DFT results

We ran r2SCAN+U on Ni₆OF₁₀ in No. 2 and found that its volume is 11.1 Å³/atom. We ran r2SCAN meta-GGA on Li2Sc2Zr5N8 in P3m1 and found that its bulk modulus is 201 GPa. When TiPdGe in F-43m is calculated with r2SCAN meta-GGA, the theoretical least direct gap is 1.59 eV. We ran r2SCAN+rVV10 on TlCl₃ in No. 167 and found that its net moment is 0.00 μB/atom. Experiment gives LaN (Fm-3m) a volume of 18.50 Å³/atom (diffraction). We ran r2SCAN meta-GGA on rock-salt LaN in Fm-3m (no spin) and found that its volume is 18.7 Å³/atom. Experimentally, GeS (orthorhombic layered alpha-GeS, Pnma) has a band gap of 1.56 eV (300 K, optical absorption). We ran r2SCAN+rVV10 on GeS in No. 198 and found that its theoretical band gap is 2.14 eV. When Gd₆Y₆Mg₃Al₁₀Si₆O₄₈ in No. 148 is calculated with r2SCAN meta-GGA, the volume is 11.2 Å³/atom. When TiV5W3Ag in Pmma is calculated with r2SCAN meta-GGA, the bulk modulus is 190 GPa. We ran r2SCAN meta-GGA on the (010) surface of BaTa₂Se₄ in No. 57 and found that its surface energy is 0.64 J/m2. We ran r2SCAN meta-GGA on Zr₄PtC₃ in No. 194 and found that its energy of formation is -0.98 eV/atom. We ran r2SCAN meta-GGA on CsCaAu₂As₂ in No. 164 and found that its shear modulus is 22 GPa and its Young's modulus is 58 GPa. When TlInO₂ in No. 166 is calculated with r2SCAN meta-GGA, the bulk modulus is 106 GPa. When Mg₃Ta₂Mo₂Si₂N₁₀ in No. 164 is calculated with r2SCAN meta-GGA, the net moment is 0.00 μB/atom. We ran r2SCAN+rVV10 on ordered CaTe₀.₅S₀.₅ in No. 166 and found that its bulk modulus is 51 GPa. We ran r2SCAN meta-GGA on Mn2Ru3Sn in P-3m1 and found that its shear modulus is 105 GPa and its Young's modulus is 268 GPa. We ran HSE06 hybrid DFT on ZnAu₂GeO₄ in No. 122 (elements: metals) and found that its energy of the cheapest swap of two unlike atoms is 2.05 eV.